anti-CdCl2-type diyttrium carbide (shear strain of +5.4% between the [0001] and [112̄0] directions) was studied in revTPSS, where its calculated energy band gap equals 0.00 eV. When unstrained Y2C (R-3m) is measured, the band gap is 0 eV (metallic, no gap). Within evGW0@r2SCAN, SbN₉ in R3̄ (pressurized to 0.5 GPa) is found to have a calculated energy band gap of 5.11 eV. Within WC, AgCuS (silver copper sulfide) in Cmcm is found to have a calculated energy band gap of 0.20 eV. Experimentally, AgCuS (room-temperature orthorhombic (beta), Cmc21) has a band gap of 1.25 eV (powder, 300 K, diffuse reflectance). Hf₃Mo₂C₂N₃ in R3m (pressurized to 7.5 GPa) was studied in DFT (PBEsol), where its calculated energy band gap equals 0.00 eV. Mg₃S₂Se in R3m was studied in DFT (PBEsol), where its calculated energy band gap equals 2.70 eV. Within HSE06 hybrid DFT, YIrGe2 in Cmcm (at 6 GPa) is found to have a calculated energy band gap of 0.00 eV. Pb₃Ag₂Zn₂P₄ in P3̄m1 was studied in HSE12s, where its calculated energy band gap equals 0.00 eV. Within HSEsol, TiMoCo5Pt in Pmm2 is found to have a calculated energy band gap of 0.00 eV.